DFT results

Compound & Symmetry & System & Functional & Remark & Result & measured \\
\hline
layered Li2MnO3 & - & - & LDA & - & lattice parameter along the a axis 4.833 Å; b-axis length 8.356 Å; c 4.905 Å; density ρ 4.154 g/cm³; mean nearest-neighbour (NN) spacing 1.914 Å; conventional unit-cell parameter β 109.4 degrees & a = 4.917, b = 8.507, c = 5.012 Å (6 K, neutron powder diffraction, on the paper's own axes), density = 3.868 g/cm³ (monoclinic C/2m, powder, pycnometry) \\
bcc Ag & - & - & AM05 & - & cell volume per atom 17 A^3/atom & Ag (Fm-3m): volume = 17.05 Å³/atom (293 K, diffraction) \\
Sm3Ni6Ga2 & Im-3m & - & PBE & 4f levels left out & calculated lowest unoccupied minus highest occupied band energy on the Brillouin-zone sampling grid (can exceed the band gap, 0 if smaller than 0.1 eV) 0.00 eV & - \\
zinc-blende BP & - & +1.5% biaxial strain in the (001) plane & PBEsol & - & softest optical mode frequency at q = 0 (negative if unstable) 807.1 cm⁻¹ & - \\
Cl6 Fe1 Sc1 & - & two-dimensional crystal & PBEsol & - & net magnetization 0.6 μB/atom & - \\
Ga1 In1 N2 & Cm & -1.5% uniaxial strain along [100] & PBE & - & lattice parameter along the a axis 12.30 Å; b-axis length 3.401 Å; c 5.905 Å; density ρ 6.425 g/cm³; mean nearest-neighbour (NN) spacing 2.018 Å; min. In–1NN distance 2.127 Å & - \\
SiGe & P-6m2 & -0.5% biaxial strain in the (10-10) plane & GFN1-xTB (tight binding) & - & softest optical mode frequency at q = 0 (negative if unstable) 61.00 cm⁻¹ & - \\
S5 Se3 Sn4 & Cm & - & r²SCAN+rVV10 & - & cell volume per atom 24 A^3/atom & - \\
Pb2Zr2N3Cl3 & Pmm2 & - & PBE & - & cell volume per atom 21 A^3/atom & - \\
Bi-IV & Cmce & - & PBEsol & - & density of states N(E) averaged over approximately EF ± 0.2 eV 0.525 states/eV per atom & - \\
F9 K1 Ni1 Zn3 & P-6c2 & - & PBE+U & - & cell volume per atom 18 A^3/atom & - \\
N3 V1 W2 & P-6m2 & - & SevenNet-0 (machine-learned potential) & - & cell volume per atom 10 A^3/atom & - \\
C-type Lu2O3 & - & - & PBEsol & - & density ρ 9.632 g/cm³; mean nearest-neighbour (NN) spacing 2.188 Å & density = 9.423 g/cm³ \\
Ge3 Mo10 Si3 & Fmm2 & -2.4% uniaxial strain along [100], other dimensions held & PBE & - & density of states N(E) averaged over approximately EF ± 0.4 eV 0.663 states/eV per atom; E(ε) − E(0) 10.83 meV per atom; uniaxial tensile stress (negative in compression) -9.858 GPa & - \\
Al1 Ga2 N3 & P3m1 & P3m1 order with 33% unlike pairs & PBE0@PBE & - & calculated band-gap energy 4.4 eV & Al1 Ga2 N3 (alloy, P63mc): band gap = 4.09 eV (film, photoluminescence peak) \\
Br1 Hg1 & I4/mmm & +1.12% shear strain between [110] and [001] & LDA & - & harmonic mean of the directional hole effective masses 0.649 m_0 & - \\
Ba1 Hf2 O6 Sr1 & P4/mmm & at 3 GPa & PBE & - & elastic constant C33 351.9 GPa; elastic constant C44 87.48 GPa & - \\
N8 Pb3 Si3 & R3 & - & PBEsol & - & density ρ 7.575 g/cm³; mean nearest-neighbour (NN) spacing 1.836 Å; lattice parameter along the a axis 9.811 Å; c 6.452 Å; average Pb-site bond length (4 nearest neighbors) 2.115 Å & - \\
Co1 Cu1 Ni1 Ti1 & P4mm & on the lattice of TiCoCuAl & r²SCAN+rVV10 & - & density of states N(E) averaged over approximately EF ± 0.2 eV 0.679 states/eV per atom; electron spin polarization in an energy window around EF -14.73 %; highest spin moment of any atom 1.562 μB & - \\
Nb1 Ru2 Ta1 & P4/mmm & -1.2% biaxial strain in the (001) plane & PBE & - & cell volume per atom 16 A^3/atom & - \\
Ge1 Mg1 P2 & Pna2_1 & - & HSE06@PBE & - & calculated band-gap energy 2.1 eV & Ge1 Mg1 P2 (sphalerite, F-43m): band gap = 2.0 eV \\
C4 Ge2 Si5 Sn1 & P3m1 & -1.2% uniaxial strain along [1-100] & PBE & doubtful & E(ε) − E(0) 0.946 meV per atom & - \\
Ga2 O4 Pb1 & Ama2 & - & PBEsol & doubtful & harmonic mean of the directional hole effective masses 2.337 m_0 & - \\
Fe1 Mn2 O3 & P-3m1 & - & SevenNet-0 (machine-learned potential) & - & cell volume per atom 11 A^3/atom & - \\